formula	symmetry	system	functional	remark	result	measured
Al₄As₃GaSb₂	Cm, No. 8	Si substituting for Sb (site 1 of 2), 1/6 substitution	PBEsol	-	calculated electronic gap between occupied and empty levels 0.000 eV	-
(101̄1) CaMg₂Sb₂ surface	P3̄m1, No. 164	14.2 Å slab	HSE06	-	ionization energy 5.28 eV	-
GeNi₂Si	Pmc2₁, No. 26	-	PBEsol	without LO-TO splitting	ω_max(Γ) 382 cm-1	-
S₂Se₂Ta₃	Cm, No. 8	-	MACE-MPA-0 (machine-learned potential)	-	average volume per atom 18.5 A^3/atom	-
Cs₂CuF₆	Fm3̄m, No. 225	neutral Cs monovacancy, 36-atom cell, chemical potentials of the pure elements	LDA	doubtful: it includes the strain energy of another functional's geometry	defect formation enthalpy ΔHf 7.41 eV	-
K₂NbO₆Ta	Pm, No. 6	neutral O monovacancy (site 1 of 5), 30-atom supercell	PBEsol	-	average outward movement of the atoms coordinating the defect site 0.157 Å; largest host-atom relaxation distance 0.232 Å	-
AlO₆ScY₂	P6̄m2, No. 187	-	PBEsol	-	unit-cell parameter a 3.510 Å; cell parameter along the c axis 11.73 Å	-
Pb2Si3Ge5	Imm2	-	LDA	-	DOS near EF (about ±0.4 eV) 0.063 states/eV per atom	-
chalcopyrite magnesium silicon arsenide	I4̄2d, No. 122	-	PBE0	-	calculated energy gap 2.45 eV	band gap = 1.83 eV
(100) Ag₄Br₅Na surface	C2/m, No. 12	12.0 Å slab	LDA	-	ionization energy 6.22 eV	-
(112̄0) GePb₃Sn₂ surface	P3m1, No. 156	9.5 Å slab	WC	doubtful	DOS near EF (about ±0.2 eV) 0.299 states/eV per atom	-
LaPd₂Sb₂	P4/nmm, No. 129	-	r2SCAN	-	unit-cell parameter a 4.698 Å; cell parameter along the c axis 10.41 Å	a = 4.568, c = 10.266 Å (CaBe2Ge2 type, polycrystal, x-ray diffraction)
Ge₂PbSi	R3m, No. 160	neutral Pb on the Si site, 28-atom cell, chemical potentials of the pure elements	PBEsol	-	defect formation enthalpy ΔHf 0.19 eV	-
lithium fluoride	I4/mmm, No. 139	Hg substituting for Li, biaxial ε∥ = +0.5% on (001), doping level 1/16	PBEsol+D3(BJ)	doubtful: it includes the strain energy of another functional's geometry	substitutional energy 7.42 eV	-
BiRuO3	R3c	-	LDA	doubtful	DOS near EF (about ±0.4 eV) 0.632 states/eV per atom	-
Nb4CN2	I-4m2	-	r2SCAN	-	DOS near EF (about ±0.4 eV) 0.437 states/eV per atom	-
MoNbS₈W₂	P6̄m2, No. 187	P substituting for S (site 1 of 4), 1/24 substitution	PBE+D3(BJ)	doubtful	DOS near EF (about ±0.4 eV) 0.264 states/eV per atom	-
Ba2SrTi3O9	P4mm	neutral Ti vacancy (site 3 of 3), 30-atom cell, from the pure elements	PBEsol	-	defect formation enthalpy ΔHf 14.53 eV	-
C₂CaCdO₆	P2₁/c, No. 14	-	PBE	doubtful: the cell and its end members may not have kept one structure	formation energy referenced to the Pnma phases of CaCO₃ and CdCO₃ -4.359 meV per atom	-
NbRh	P4/mmm	-	SCAN	-	DOS near EF (about ±0.4 eV) 0.827 states/eV per atom	-
1T-Li₂MnO₂	-	N substituting for O, 8.33% N substitution	PBEsol	-	unit-cell parameter a 3.159 Å; cell parameter along the c axis 5.224 Å; average distance from the dopant site to its 7 nearest neighbors 2.071 Å; change in average atomic volume -0.723 %	-
MoSi2-type Ti₂Zn	-	neutral Ti monovacancy, 27-atom supercell	PBE	-	DOS near EF (about ±0.4 eV) 0.968 states/eV per atom	-
(010) Al₃InN₄ surface	Cm, No. 8	6.4 Å slab	PBEsol	-	surface energy γ 1.95 J m-2	-
Cu₇Ni	Fm3̄m, No. 225	neutral Ni monovacancy, 32-atom cell, Ni-rich growth conditions	MACE-MPA-0 (machine-learned potential)	-	defect formation enthalpy ΔHf 1.16 eV	-
MoS₃SeW	P3m1, No. 156	neutral S on the Mo site, 24-atom supercell	PBE+D3(BJ)	-	average outward movement of the atoms coordinating the defect site 0.097 Å; largest host-atom relaxation distance 0.137 Å	-
AlGa₃N₂P₂	Cm, No. 8	S substituting for N (next to 4 Ga), 1/8 substitution	PBEsol	-	substitutional energy -0.09 eV	-
Y6FeCu3	P-6	-	PBE	doubtful: it includes the strain energy of another functional's geometry	formation energy referenced to the P63/m phases of Y₃Cu₂ and Y₃Fe₂ -1.971 meV per atom	-
(100) B19 MoPt surface	-	9.0 Å slab	PET-MAD-S 1.6 (machine-learned potential)	-	surface energy γ 2.51 J m-2	-
S₈SnTiZr₂	C2/m, No. 12	neutral Sn on the S site (next to 1 Sn and 2 Zr), 24-atom supercell	PBE	-	average outward movement of the atoms coordinating the defect site 0.056 Å; largest host-atom relaxation distance 0.559 Å	-
Li2Ga2Se3S	Cm	(010) surface, 3.9 Å film	PBE+D3	-	calculated energy gap 2.77 eV	-
ScIn2AlO6	R3	Pb substituting for Sc, 1 in 4	r2SCAN	doubtful: it includes the strain energy of another functional's geometry	substitutional energy 7.94 eV	-
(001) cobalt metal surface	Fm3̄m, No. 225	5.3 Å slab	MEAM (force field)	-	surface energy γ 2.15 J m-2	Co (Fm-3m): mean surface energy = 2.282 J/m² (high temperature, near melting point)